First-principles data

crystal; space group; theory; remark; result; experiment
trigonal Ge2As2Te5(0001) covered by full-Heusler Co2FeGa(111); -; r2SCAN+rVV10; this method failed a lab check: work of separation; work of separation 2.23 J/m²; -
interface between YAs and AlP(110); -; r²SCAN; -; interface energy 0.815 J/m²; -
high-temperature BaSiO3(001) covered by rhombohedral Sb(0001); -; r2SCAN+rVV10; this method failed a lab check: work of separation; work of separation 0.272 J/m²; -
Ra2CaO3; P-3m1, #164; r²SCAN; -; net moment 0.00 μB/atom; -
In0.8125Ga0.1875As/In0.8125Al0.1875P on InP(001); -; HSE06 with spin–orbit coupling; -; "electron barrier from the first layer into the second 0.674 eV; hole barrier from the first layer into the second 0.580 eV; calculated first layer's gap 0.421 eV; calculated second layer's gap 1.68 eV"; -
orthorhombic Ag2SO4(001)/cubic CdF2(111) heterostructure; -; r2SCAN+rVV10 with HSE06 band edges; -; "valence offset (film less substrate) 2.89 eV; conduction offset (film less substrate) 0.829 eV"; -
P-4m2 AlInP2(100) [zincblende (110)] on Pnma SnSe(100); -; r2SCAN+rVV10 with HSE06 band edges; -; "valence offset (film less substrate) -0.719 eV; conduction offset (film less substrate) 0.485 eV"; -
WS2 on BiOI; -; r2SCAN+rVV10; -; "binding energy 14.2 meV/Å²; spacing 3.59 Å; interface dipole 0.0519 eV"; -
2D heterostructure HfNCl/GaSe; -; r2SCAN+rVV10; -; "binding energy 12.4 meV/Å²; spacing 3.53 Å; interface dipole -0.0537 eV"; -
R3m ZrCl2(0001) on P63mc ZnO(0001)A; -; r2SCAN+rVV10 with HSE06 band edges; -; "valence offset (film less substrate) 1.46 eV; conduction offset (film less substrate) 0.309 eV"; -
TaRu; P4/mmm, #123; r2SCAN+rVV10; -; "work of adhesion to MgO(001) by r2SCAN+rVV10 2.51 J/m²; wetting ratio with MgO(001) by r2SCAN+rVV10 0.37"; -
wurtzite-stannite Cu2CdSiS4(110) covered by tetragonal BaTe2(101); -; r2SCAN+rVV10; -; "work of separation 0.530 J/m²; shortest distance across 2.61 Å; interface dipole -0.445 eV"; -
interface between RhSi and CdS(10-10); -; r2SCAN with HSE06 band edges; "this method failed a lab check: a barrier's change between two contacts on one III–V crystal; this method failed a lab check: a barrier's change between two nitrides or other such compounds on Si or Ge"; "electron barrier 0.446 eV; hole barrier 1.72 eV"; -
orthorhombic Rh2O3(001) covered by zinc-blende BN(110); -; r2SCAN+rVV10; -; "work of separation 1.97 J/m²; shortest distance across 1.46 Å; interface dipole -0.0432 eV"; -
LaCuOSe; P4/nmm; r²SCAN; -; volume 18.1 Å³/atom; volume = 18.19 Å³/atom (diffraction)
hexagonal GaN(11-20)/rhombohedral MgTiO3(01-12) heterostructure; -; r2SCAN+rVV10 with HSE06 band edges; -; "valence offset (film less substrate) 1.78 eV; conduction offset (film less substrate) -0.287 eV"; -
film of body-centered cubic Nb(110) on rhombohedral NdAlO3(11-20), lattice match 3; -; r2SCAN+rVV10 with HSE06 band edges; "this method failed a lab check: a barrier's change between two metals on one substrate; 4f levels left out"; "electron barrier 1.49 eV; hole barrier 4.18 eV"; -
hexagonal Ru(0001) covered by cubic TaC(100), lattice match 4; -; r2SCAN+rVV10; -; "work of separation 3.52 J/m²; shortest distance across 2.07 Å; contact potential -1.42 eV"; -
Fm-3m HfC(100) on Fm-3m NaF(100); -; r2SCAN+rVV10; -; "shortest distance across 2.48 Å; interface dipole 2.61 eV"; -
rhombohedral RhF3(10-14)/tetragonal CaO2(001) heterostructure; -; r2SCAN+rVV10 with HSE06 band edges; -; "valence offset (film less substrate) 0.372 eV; conduction offset (film less substrate) -1.54 eV"; -
Fm-3m CaO(100) on P-6m2 InSe(0001); -; r2SCAN+rVV10 with HSE06 band edges; -; "valence offset (film less substrate) 0.0924 eV; conduction offset (film less substrate) 4.30 eV"; -
orthorhombic ScAlN2(110) [wurtzite (10-10)] covered by cubic Fe(110); -; r2SCAN+rVV10; -; "shortest distance across 1.95 Å; interface dipole 2.30 eV"; -
orthorhombic GeSe(001)/cubic CuI(110) heterostructure; -; r2SCAN+rVV10 with HSE06 band edges; -; "valence offset (film less substrate) 0.472 eV; conduction offset (film less substrate) -0.752 eV"; -
C2/m CuAl(001) on P4mm BaTiO3(100); -; r2SCAN+rVV10; -; "shortest distance across 1.85 Å; interface dipole -0.308 eV"; -